Computed values

According to CAM-B3LYP, ordered Cd<sub>0.8</sub>Mg<sub>0.2</sub>S in I-4m2 has a cell volume per atom of 25.0 Å^3/atom.

At the mBJ level, PbSn3Te4 in Cmmm (remark: doubtful) shows a reciprocal of the direction-averaged inverse hole effective mass of 0.043 m_e. In experiments on Pb0.25Sn0.75Te (alloy, NaCl type, Fm-3m), the hole mass is 0.316 m_e (6.5e+20 carriers per cm³, 77 K, susceptibility mass, p-type, Drude fit, infrared reflectivity).

At the MACE-MPA-0 (machine-learned potential) level, ordered Ta<sub>0.5</sub>Nb<sub>0.5</sub>WMo<sub>4</sub> in P-1 (-1.2% (100) biaxial strain) shows a strain energy of 6.914 meV atom⁻¹ and a mean biaxial stress (tension positive) of -5.845 GPa.

According to r2SCAN+D4, Li<sub>2</sub>AgAsS<sub>4</sub> in I-42m has a cell volume per atom of 20.5 Å^3/atom.

According to LAK, the tin lead silicide Sn<sub>2</sub>PbSi<sub>5</sub> in Cm has an energy relative to the composition-weighted average of Sn<sub>3</sub>Si<sub>5</sub> and Pb<sub>3</sub>Si<sub>5</sub> in their Cm forms of 6.070 meV atom⁻¹.

At the r2SCAN+D3(BJ) level, AgLa2C3O9F in P-6m2 shows a lowest optical-branch frequency at the BZ center (negative for an imaginary mode) of 68.13 cm^-1, a direction-averaged optical dielectric constant of 3.262, a directionally averaged long-wavelength refractive index of 1.806 and a signed birefringence (n<sub>ε</sub> − n<sub>ω</sub>) of -0.190.

At the DFT-HSE06 level, Sn3Si6C in Imm2 (+1% biaxial strain in the (001) plane) shows a D(E) averaged from about 0.2 eV below to about 0.2 eV above E<sub>F</sub> of 0.091 states/eV per atom, a strain energy of 1.866 meV atom⁻¹ and a mean biaxial stress (tension positive) of 1.428 GPa.

At the DFT-HSE06 level, the chromium silicide CrSi<sub>2</sub> in Fddd (+1% (001) biaxial strain) shows a cell volume per atom of 11.5 Å^3/atom. As measured, unstrained CrSi2 (P6422) has a volume of 12.02 Å³/atom (diffraction).

At the DFT-PBEsol level, rocksalt ZnO in Fm-3m (+0.5% uniaxial deformation along [001]) shows a theoretical minimum direct band gap of 2.182 eV. As measured, unstrained ZnO (wurtzite, P63mc) has a band gap of 3.37 eV (bulk).

At the PET-OMat-S (machine-learned potential) level, ordered Ta<sub>0.5</sub>Nb<sub>0.5</sub>Ti<sub>0.5</sub>Hf<sub>1.5</sub>Si<sub>2</sub> in Pm shows a VRH shear modulus G of 101.7 GPa, a Young's modulus (Voigt–Reuss–Hill average) of 252.6 GPa, a highest phonon frequency at q = 0 for the cell used in the calculation of 449.0 cm^-1, an energy relative to the composition-weighted average of TaTiNb<sub>4</sub>Si<sub>4</sub> and TaTiHf<sub>4</sub>Si<sub>4</sub> in their P4/m forms of 0.908 meV atom⁻¹, a Poisson's ratio (Voigt–Reuss–Hill average) of 0.242 and a longitudinal acoustic velocity (polycrystalline average) of 5.601 km/s.

According to DFT (LDA), Sn2SSeTe2 in P3m1 (-2% biaxial strain in the (0001) plane) has a D(E) averaged from about 0.2 eV below to about 0.2 eV above E<sub>F</sub> of 0.343 states/eV per atom.

At the BEEF-vdW level, ordered ZrS<sub>0.5</sub>SeTe<sub>0.5</sub> in P3m1 shows a formation energy of -1.29 eV per atom.

According to PET-MAD-S 1.6+D3(BJ) (machine-learned potential), LaFBr<sub>2</sub> in P6<sub>3</sub>/mmc has a lowest optical-branch frequency at the BZ center (negative for an imaginary mode) of 19.64 cm^-1.

At the DFT-HSE06 level, kotulskite (PdTe) in P6<sub>3</sub>/mmc (-0.5% (0001) biaxial strain) shows a D(E) averaged from about 0.2 eV below to about 0.2 eV above E<sub>F</sub> of 0.394 states/eV per atom, a Fermi velocity averaged over the Fermi surface of 6.811 10⁵ m/s, a strain energy of 0.591 meV atom⁻¹ and a mean biaxial stress (tension positive) of -0.894 GPa.

According to DFT-PBEsol, TaMo2 in Fd-3m has a directionally averaged bare plasma frequency of 4.034 eV, an orientationally averaged ρλ figure of merit of 9.706 10⁻¹⁶ Ω m², a Poisson's ratio (Voigt–Reuss–Hill average) of 0.396, a longitudinal acoustic velocity (polycrystalline average) of 5.119 km/s, a transverse elastic wave velocity in the polycrystal of 2.124 km/s and a θ<sub>D</sub>^el of 280.4 K.

According to DFT-HSE06, SrLa<sub>2</sub>S<sub>2</sub>H<sub>4</sub> in I4/mmm has a lowest optical-branch frequency at the BZ center (negative for an imaginary mode) of 75.24 cm^-1.

According to OFR2, intermetallic SrGa<sub>2</sub> in P6/mmm has a D(E) averaged from about 0.2 eV below to about 0.2 eV above E<sub>F</sub> of 0.426 states/eV per atom and a Fermi velocity averaged over the Fermi surface of 5.396 10⁵ m/s.

According to HISS, the calcium rhodium zinc boride CaRh<sub>2</sub>Zn<sub>2</sub>B in P4/mmm has a bulk modulus B of 122 GPa.

At the DFT-HSE06 level, zincblende GaN in F-43m shows a theoretical energy gap of 3.05 eV. In experiments on it, the band gap is 3.3 eV (cubic).

According to DFT-HSE06, ordered Mg<sub>0.5</sub>Cd<sub>0.25</sub>Zn<sub>0.25</sub>Se<sub>0.5</sub>S<sub>0.5</sub> in Cm (remark: doubtful: it includes the strain energy of another functional's geometry) has an energy relative to the composition-weighted average of Mg<sub>2</sub>CdZnSe<sub>4</sub> and Mg<sub>2</sub>CdZnS<sub>4</sub> in their Cm forms of 4.933 meV atom⁻¹.

At the DFT-PBEsol level, intermetallic MnCu<sub>8</sub> in I4/mmm (remark: not the ground state) shows a D(E) averaged from about 0.2 eV below to about 0.2 eV above E<sub>F</sub> of 0.449 states/eV per atom, a spin polarization ratio near the Fermi energy of -38.63 %, a VRH shear modulus G of 54.48 GPa, a Young's modulus (Voigt–Reuss–Hill average) of 146.6 GPa, a C<sub>11</sub> of 256.0 GPa and a C<sub>12</sub> of 78.27 GPa.

According to TPSSh, ordered Sc<sub>0.5</sub>In<sub>0.25</sub>Al<sub>0.25</sub>N in P4mm (+0.75% (001) biaxial strain) has a theoretical minimum direct band gap of 1.148 eV.

At the DFT-PBEsol level, GaAl5N3As3 in P3m1 shows a bulk modulus B of 104 GPa.

According to SCAN+rVV10, intermetallic CrRh<sub>2</sub> in P6<sub>3</sub>/mmc (+1% (11-20) biaxial strain) has a D(E) averaged from about 0.2 eV below to about 0.2 eV above E<sub>F</sub> of 0.729 states/eV per atom, a strain energy of 3.862 meV atom⁻¹ and a mean biaxial stress (tension positive) of 5.743 GPa.